Simulation summary

- rhombohedral La<sub>2</sub>RuSe (R-3m, #166): r2SCAN meta-GGA (remark: doubtful) average v<sub>F</sub> 1.433 10⁵ m/s
- wolframite-type indium orthovanadate (P2/c, #13), +3% equibiaxial strain in (001), other strain components zero: BEEF-vdW strain energy 17.23 meV per atom, mean biaxial stress (tension positive) 7.539 GPa
- In4N2PSb (P3m1), -3% biaxial strain in the (0001) plane: HSE06 hybrid DFT mean biaxial stress (tension positive) -4.066 GPa
- cubic Cl<sub>6</sub>Fr<sub>2</sub>KY (Fm-3m, #225): PET-MAD-S 1.6 (machine-learned potential) incompressibility 17 GPa
- trigonal AsBaO<sub>6</sub>Os (P312, #149): r2SCAN meta-GGA (remark: not the ground state) lowest ω<sub>opt</sub>(Γ) (< 0 if imaginary) 90.28 cm⁻¹
- tetragonal Ni<sub>2</sub>RhTi<sub>3</sub> (P4/mmm, #123): HSE12s (remark: doubtful: this method may have relaxed the cell to another structure than the given one) DOS near E<sub>F</sub> (about ±0.2 eV) 0.653 states/eV per atom
- trigonal NiZn<sub>2</sub> (P-3m1, #164): r2SCAN meta-GGA ρ<sub>calc</sub> 8.353 g/cc, average nearest-neighbor distance 2.485 angstrom, lattice constant a 2.641 angstrom, cell parameter along the c axis 6.237 angstrom, average nearest-neighbor distance at the 12-coordinate Ni site 2.563 angstrom
- trigonal Ga<sub>2</sub>InPSb<sub>2</sub> (P3m1, #156), P = 2 GPa: HSE06 hybrid DFT DOS near E<sub>F</sub> (about ±0.2 eV) 0.045 states/eV per atom
- BiTaO4 (I41/a): r²SCAN+D3(BJ) (remark: doubtful: it includes the strain energy of another functional's geometry) formation energy per atom -2.39 eV/atom
- half-Heusler IrSbZr: HSE06 hybrid DFT calculated energy gap 2.14 eV [expt.: optical gap = 1.9 eV (diffuse reflectance)]
- rhombohedral Ge<sub>3</sub>Lu<sub>4</sub>O<sub>14</sub>Si (R-3m, #166): DD-r²SCANH+SOC calculated minimum direct energy gap 6.982 eV
- NaLaYAg (P4mm): PET-OMat-S (machine-learned potential) shear modulus (VRH average) 11.95 GPa, isotropic Young's modulus in the Voigt–Reuss–Hill (VRH) scheme 29.90 GPa, C<sub>11</sub> 42.66 GPa, C<sub>12</sub> 6.13 GPa, C<sub>13</sub> 15.75 GPa, C<sub>33</sub> 22.81 GPa
- tetragonal Ga<sub>2</sub>HfPd (P4/mmm, #123): N12 (remark: without LO-TO splitting) highest Γ-point phonon frequency 211 cm⁻¹
- tetragonal Ca<sub>2</sub>OTe (P4/nmm, #129): PET-OMAD-S (machine-learned potential) (remark: without LO-TO splitting) highest Γ-point phonon frequency 417 cm⁻¹
- rhombohedral Ag<sub>2</sub>As<sub>3</sub>CuSr<sub>3</sub> (R32, #155): PET-OMat-S (machine-learned potential) incompressibility 49 GPa
- CaLa2O4 (Fd-3m): r2SCAN meta-GGA ρ<sub>calc</sub> 4.862 g/cc, average nearest-neighbor distance 2.389 angstrom, lattice constant a 10.14 angstrom, average nearest-neighbor distance at the 6-coordinate La site 2.441 angstrom